First-principles data

PBE run on Ge3Si3N8 (R-3m) finished: calculated Eg^dir = 1.656 eV
PBE run on tausonite (strontium titanium trioxide), +2% biaxial strain in the (001) plane, other dimensions held finished: energy relative to the unstrained structure = 11.15 meV/atom, average of the two in-plane principal stresses (tension taken as positive) = 7.276 GPa
PBEsol run on NiHgAl4 (R-3m), -3% biaxial strain in the (0001) plane finished: strain perpendicular to the (0001) plane = 3.298 %
PBE run on Ca2TiPbO6 (Fm-3m) (remark: doubtful) finished: orientationally averaged effective hole mass (harmonic average) = 1.195 m_0
PBEsol run on cobalt monogermanide (CoGe) (P-3m1) finished: electronic density of states near the Fermi level (within about 0.2 eV) = 0.819 states/eV per atom, spin polarization near EF = -43.96 %, largest single-site spin moment (m_max) = 1.845 Bohr magnetons
PBEsol run on Ti2CN (R-3m), +0.8% uniaxial strain along [0001] finished: electronic density of states near the Fermi level (within about 0.2 eV) = 0.331 states/eV per atom, energy relative to the unstrained structure = 0.827 meV/atom, σ_uniaxial (tensile > 0) = 3.608 GPa
PBEsol run on Ni3WO6 (R3) finished: orientationally averaged effective hole mass (harmonic average) = 1.977 m_0, largest single-site spin moment (m_max) = 1.424 Bohr magnetons
HSE06@PBE run on Cs6OCl4 (R-3c), +2% biaxial strain in the (0001) plane, other dimensions held finished: calculated Eg^dir = 3.264 eV
PBE0@PBE run on InGa3P2As2 (Pmm2), +1% biaxial strain in the (001) plane finished: calculated Eg^dir = 2.058 eV
MACE-MPA-0 (machine-learned potential) run on Ba2Zr7O16 (R-3) finished: E_f = -3.4 eV per atom
MACE-MPA-0 (machine-learned potential) run on Li4CS6O (P31m) finished: average volume per atom = 17 A^3/atom
PW91 run on wurtzite indium monophosphide (P63mc) finished: calculated band gap = 0.5 eV; vs experiment: InP (P63mc): band gap 1.42 eV (nanostructure, 300 K, photoluminescence)
PBE run on SnSiO4 (C2) finished: distance from tin to the closest atom in its first coordination shell = 1.951 Å, maximum distance from Sn to its first-shell neighbors = 1.979 Å
rev-vdW-DF2 run on HfSiCSn (P3m1) finished: E_f = 0.3 eV per atom
rev-vdW-DF2 run on NbW3Se8 (Pmm2) finished: E_f = -0.6 eV per atom
PET-OMAD-S (machine-learned potential) run on InGaSc2N4 (P3m1) finished: E_f = -1.0 eV per atom